First-principles data

tetragonal CrW2HfN2 (1 1 0) in P4mm, no. 99, film 4.3 angstroms in thickness by DFT (LDA) (remark: doubtful) → vacuum work function 4.23 eV
rhombohedral graphite (C) in R-3m, sheet, 1 layer by DFT (LDA) (remark: doubtful) → vacuum work function 4.49 eV [observed: C (P63/mmc): work function = 4.8 eV (film, 7 layers, Kelvin probe force microscopy in ultra-high vacuum)]
orthorhombic Mo2WSi6 (0 0 1) in C222, no. 21, film 13.2 angstroms in thickness by DFT-PBEsol → vacuum work function 4.28 eV
monoclinic Nb2HfC3 (1 0 0) in C2/m, no. 12, film 9.6 angstroms in thickness by DFT-PBE → vacuum work function 3.67 eV
tetragonal Au2Mn (0 0 1) in I4/mmm, no. 139, film 8.7 angstroms in thickness by DFT (LDA) → vacuum work function 4.87 eV
trigonal PdTe2 (11-20) in P-3m1, no. 164, film 10.1 angstroms in thickness by DFT-r2SCAN → vacuum work function 4.82 eV
trigonal HfSeTe in P3m1, no. 156, two-dimensional (2D) nanosheet, 4-layer by DFT-r2SCAN (remark: doubtful) → vacuum work function 4.81 eV
Te, film, in (0001) orientation,, approx. thickness 12 Å, Se instead of the outermost Te by PW91 (remark: doubtful) → vacuum work function 5.85 eV
InBi, (100) film, about 7 Å thick by optB88-vdW → vacuum work function 4.24 eV
orthorhombic AgAs2 (0 0 1) in Pnnm, no. 58, film 4.5 angstroms in thickness by DFT-PBE → vacuum work function 4.14 eV
tetragonal PbZnSc2 (1 1 0) in P4/mmm, no. 123, film 4.9 angstroms in thickness by DFT-PBEsol → vacuum work function 3.97 eV
MnP-type PtSi (0 0 1), film 6.0 angstroms in thickness by PW91 → vacuum work function 4.66 eV [observed: PtSi (Pnma): work function = 5.4 eV (approximate mid-value of reported values)]
hcp Cd in P63/mmc, (10-10) surface, 7.6 Å film by RPBE+D3 → vacuum work function 3.91 eV [observed: Cd (hexagonal close-packed, P63/mmc): work function = 4.07 eV (photoelectric)]
LaSbTe in P4/nmm, (100) surface, 11.1 Å film by DFT-PBEsol → vacuum work function 4.24 eV
fcc Pd (0 0 1), film 13.7 angstroms in thickness by rVV10 → vacuum work function 5.40 eV [observed: Pd (Fm-3m): work function = 5.1 eV (approximate value, as contact metal)]
cubic CoTi (1 1 0) in Pm-3m, no. 221, film 4.2 angstroms in thickness by DFT-PBEsol (remark: doubtful) → vacuum work function 4.10 eV
hexagonal NbTa5N6 (10-10) in P-62m, no. 189, film 9.0 angstroms in thickness by DFT-PBEsol → vacuum work function 4.69 eV
Sn2ZrHfSe8, two-dimensional (2D) nanosheet by DFT-PBEsol → vacuum work function 5.88 eV
InSb, film, in (100) orientation,, approx. thickness 12 Å, As instead of the outermost Sb by rev-vdW-DF2 → vacuum work function 4.85 eV
trigonal In3NiPd (11-20) in P3m1, no. 156, film 6.7 angstroms in thickness by DFT-PBE → vacuum work function 4.12 eV
cubic NiSi2 (1 1 0) in Fm-3m, no. 225, film 7.6 angstroms in thickness by DFT-PBE → vacuum work function 4.50 eV [observed: NiSi2 (Fm-3m): work function = 5.03 eV]
RhCo in R-3m, (10-10) surface, 6.1 Å film by DFT-PBE → vacuum work function 4.61 eV
L10 FePt in P4/mmm, (101) surface, 8.7 Å film by DFT-PBE → vacuum work function 4.91 eV
rhombohedral Ba2N (11-20) in R-3m, no. 166, film 9.8 angstroms in thickness by DFT-PBEsol → vacuum work function 2.18 eV